First-principles data

Within rVV10, C8H6N2O2Te4 (#2) ((010)-plane biaxial strain: +3%, cell clamped out of plane) (remark: doubtful: the gap is so narrow that the bands may be crossed or inverted) is found to have a calculated bandgap energy of 0.06 eV.
Within PBEsol+D3, the cadmium zinc oxide CdZn7O8 (#156) (biaxial ε_∥ = -1%, (11-20) plane) is found to have a calculated bandgap energy of 0.29 eV.
intermetallic CaSn3 (#221) was studied in MS2, where its calculated bandgap energy equals 0.00 eV.
TiRu3Al5 (Imm2) (at 2.5 GPa) was studied in PBEsol, where its calculated bandgap energy equals 0.00 eV.
C12H14N4O2 (P21/c) (at 4.5 GPa) was studied in r2SCANh, where its calculated bandgap energy equals 3.91 eV.
In the lab, GeAs2 (Pbam) shows a band gap of 1.06 eV. GeAs2 (#205) was studied in N12-SX, where its calculated bandgap energy equals 0.00 eV.
Within r2SCAN-L, HF (#225) (external pressure of 1.5 GPa) is found to have a calculated bandgap energy of 3.29 eV.
Ga4Al4Te3SeS4 (#156) (uniaxial strain ∥ [11-20]: -4.5%) was studied in HSE06+D3, where its calculated bandgap energy equals 1.09 eV.
the titanium tantalum molybdenum carbide Ti2TaMoC3 (#2) (biaxial ε_∥ = -0.5%, (010) plane) was studied in HSE06, where its calculated bandgap energy equals 0.00 eV.
intermetallic Re2IrNi3Ga2 (#115) was studied in HSE06, where its calculated bandgap energy equals 0.00 eV.
In experiments on unstrained HgTe (zincblende, F-43m), the band gap is 0.0 eV (298 K, zero-gap, direct). Within B1WC, the mercury telluride HgTe (#216) (biaxial ε_∥ = -1%, (110) plane) (remark: doubtful: the k-mesh, or the interpolation on it, may be too coarse) is found to have a calculated bandgap energy of 0.34 eV.
Y4S3O4 (#38) (external pressure of 3 GPa) was studied in SCAN, where its calculated bandgap energy equals 2.58 eV.
Experimentally, unstrained MnCo2Si (full-Heusler, Fm-3m) has a band gap of 0 eV (metallic, no gap). Within r²SCAN, Heusler MnCo2Si (biaxial ε_∥ = -2.4%, (001) plane) is found to have a calculated bandgap energy of 0.00 eV.
Within MN15-L, intermetallic Ta2MoOs (#225) (with the lattice vectors of Ta2MoFe) is found to have a calculated bandgap energy of 0.00 eV.
Within r²SCAN, intermetallic ScRhAuSn (#119) is found to have a calculated bandgap energy of 0.00 eV.
ZrSiS4 (#141) was studied in evGW0@r2SCAN, where its calculated bandgap energy equals 2.78 eV.